First-principles data

rhombohedral Zn6SbBrO12 in R-3, no. 148; r2SCAN+rVV10; E_form: -1.17 eV atom⁻¹
orthorhombic CsLaMgTe3 in Cmcm, no. 63; DFT-r2SCAN; volume per atom: 41.3 A^3/atom
orthorhombic Sr3Al2N4 in Pnna, no. 52; an estimate of Ce³⁺'s light (PBEsol ΔSCF and a learned potential's force constants, scaled to measurement); estimated Eem (Ce³⁺, 5d→4f): 2.26 eV
orthorhombic Er3ZnN in Pnma, no. 62; DFT-HSE06 (remark: 4f levels left out); calculated VBM–CBM gap: 0.00 eV
monoclinic RbHfAsS in P2_1/m, no. 11, elements: As and S; DFT-r2SCAN; ΔE for the lowest-energy As↔S site swap: 0.09 eV
cubic Mg3Ga6Al4Sn3P16 in P-43n, no. 218; DFT-r2SCAN; net magnetic moment μ: 0.00 μB/atom
PdHf8C4Br8 in P3m1; DFT-PBEsol; rigidity modulus: 23 GPa; modulus of elasticity: 60 GPa
NiAs2O6 in P-31m, (0001) surface; DFT-r2SCAN (remark: may be polar); specific surface energy: 2.08 J/m^2